Calculated properties

[PBE+D3(BJ)] Mo2S3Se [P-3m1], +3% biaxial strain in the (0001) plane: hole mass (harmonic mean over directions) = 0.673 m_e, energy relative to the unstrained cell = 24.37 meV/atom, mean in-plane stress, positive in tension = 7.154 GPa
[DFT-PBE] GeSb2SeTe3, two-dimensional (2D) nanosheet, εxx = +2%, other strain components zero, x ∥ shortest lattice vector (remark: doubtful): ionization energy = 5.81 eV
[DFT (LDA)] InTe (indium monotelluride), two-dimensional (2D) nanosheet (remark: doubtful: it includes the strain energy of another functional's geometry): formation energy = -0.21 eV per atom
[DFT-PBEsol] h-BN [P63/mmc], +0.5% uniaxial strain along [1-100]: theoretical smallest direct gap = 3.451 eV; vs lab value: BN (hexagonal (layered), P63/mmc): smallest direct gap 6.42 eV (film, 300 K, photocurrent excitation spectroscopy)
[PET-OMat-S (machine-learned potential)] rhombohedral KBS2 (potassium metathioborate) [R3m, No. 160] (remark: without LO-TO splitting): highest zone-center phonon = 901 cm⁻¹
[MACE-MPA-0 (machine-learned potential)] tetragonal Ca2Ni6P5 [I4/mmm, No. 139], uniaxial ε_[001] = +3%, ε⊥ = 0: energy relative to the unstrained cell = 6.176 meV/atom, uniaxial stress, positive in tension = 4.196 GPa
[DFT-PBEsol] rhombohedral ordered HgS0.2Se0.4Te0.4 [R3m, No. 160]: lowest optical phonon at the zone centre (negative if imaginary) = 16.49 cm⁻¹
[DFT-PBEsol] hcp cobalt, under biaxial strain of +1.2% in the (0001) plane: magnetic moment = 1.59 μB per atom; vs lab value: unstrained Co (P63/mmc): saturation moment per atom 1.72 μB (from saturation magnetisation)